Computed values

- La4SiGeBr4 in P2/m, +1.2% shear strain between [100] and [010]: rev-vdW-DF2 energy relative to the unstrained cell 0.340 meV/atom, shear stress 0.274 GPa
- Hf2Mn3Ir in R-3m, rhombohedral, ++− spin pattern: DFT-r2SCAN magnetic moment 0.37 μB/atom
- Sn4HgSe2Te3 in R3m: DFT-PBEsol computed band gap 0.00 eV
- LiFeHfTiO6 in R3, rhombohedral: DFT-PBEsol magnetic moment 0.50 μB/atom
- Cd2HgSe2Te in P3m1: HSEsol onset of strong absorption (10 per μm) 2.143 eV, reflectance at 589 nm 26.45 %, refractive index at 589 nm 3.046, extinction coefficient at 589 nm 0.440, refractive index at 193 nm 1.768, extinction coefficient at 193 nm 1.716
- PbTi3O7 in P21/m, monoclinic, uniaxial [010] strain of +3%, laterally clamped: B1WC computed band gap 3.33 eV
- FeIr6Cu in P4/mmm, tetragonal, -2.4% [110] uniaxial strain: DFT-r2SCAN mean transverse strain 0.718 %
- AgCeCu2 in P63/mmc, hexagonal: MACE-MPA-0 (machine-learned potential) volume 19.4 Å³/atom
- MoAu5 in P-62m, hexagonal, (0001) plane strained biaxially by +2%: DFT-r2SCAN density of states within about 0.2 eV of the Fermi level 0.519 states/eV per atom, spin polarisation near the Fermi level 8.56 %, largest spin moment on one atom 1.381 μB, energy relative to the unstrained cell 10.47 meV/atom, mean in-plane stress, positive in tension 4.292 GPa
- TaCo in Pmma: EAM (force field) volume 13.7 Å³/atom
- C6H8N2O2 in P21/c, monoclinic, (001) plane strained biaxially by +2.4%: DFT (LDA) computed smallest direct gap 2.260 eV
- Ir3Co2 in I4/mmm, tetragonal: PET-OMat-S (machine-learned potential) bulk modulus 249 GPa
- Ir4Au5Ni in P4/mmm, tetragonal: SevenNet-0 (machine-learned potential) (remark: without LO-TO splitting) highest zone-center phonon 172 cm-1
- CaAt2 in P-3m1, trigonal, (0001) plane strained biaxially by +3%: LDA (VWN) electron effective mass 0.21 m_e
- ordered MoReS2.5Te0.5Se in Pm, monoclinic, uniaxial [100] strain of +1.5%, laterally clamped: HSE06+D3(BJ) computed band gap 0.00 eV
- HfTe in I41md: DFT (LDA) computed band gap 0.00 eV
- Hf6CSb in R-3, rhombohedral: DFT-HSE06 formation energy -0.42 eV/atom
- Al5Ni4 in I4/mmm, tetragonal: SevenNet-l3i5 (machine-learned potential) volume 12.6 Å³/atom
- MnSbS2Br in C2/m, monoclinic: DFT-PBEsol largest spin moment on one atom 4.313 μB
- BaMoV2O8 in P-3m1, trigonal: DFT-r2SCAN shear modulus (Hill average) 27.45 GPa, Young's modulus (Hill average) 72.89 GPa, elastic constant C11 135.3 GPa, elastic constant C12 77.64 GPa, elastic constant C13 37.55 GPa, elastic constant C33 89.73 GPa
- Hf2TiSSe5 in P3m1, trigonal: DFT (LDA) density of states within about 0.2 eV of the Fermi level 0.122 states/eV per atom
- AgBC4P4 in P-43m, cubic: DFT-HSE06 density 1.734 g/cm³, mean distance to the nearest neighbour 1.641 Å, lattice constant a 6.530 Å, mean distance from the P site to its first shell of neighbours 1.537 Å
- Y2ZrP3 in P-3m1: optB86b-vdW (remark: doubtful: it includes the strain energy of another functional's geometry) formation energy -1.63 eV/atom
- Cu2CdIn2Se5 in Cm, monoclinic: SG4 formation energy -0.40 eV/atom
- GaAl2BN4 in P2/m: DFT-PBEsol computed band gap 1.90 eV
- C10H14O4Pt in P-1, triclinic, (001) plane strained biaxially by +1%, remaining dimensions unchanged: GLLB-SC computed smallest direct gap 4.038 eV
- MgMnSi in P4/nmm, tetragonal: MVS magnetic moment 0.94 μB/atom
- Pd2CoIn in P4/mmm, tetragonal: DFT-PBEsol volume 14.8 Å³/atom
- ordered Mg0.5Cd0.5S0.5Te0.25Se0.25 in Pm, monoclinic: DFT-HSE06 onset of strong absorption (10 per μm) 3.918 eV, reflectance at 589 nm 16.05 %, refractive index at 589 nm 2.337, extinction coefficient at 589 nm 0.002, refractive index at 193 nm 2.335, extinction coefficient at 193 nm 1.399
- BiTe in F-43m, cubic: DFT-PBEsol volume 44.8 Å³/atom [observed: BiTe (P-3m1): volume 33.89 Å³/atom (diffraction)]
- TaPd in P4/nmm, tetragonal, (001) plane strained biaxially by -1.5%: PET-MAD-S 1.6 (machine-learned potential) volume 16.1 Å³/atom
- SiGe11 in C222, orthorhombic: GFN1-xTB (tight binding) lowest optical phonon at the zone centre (negative if imaginary) 60.79 cm⁻¹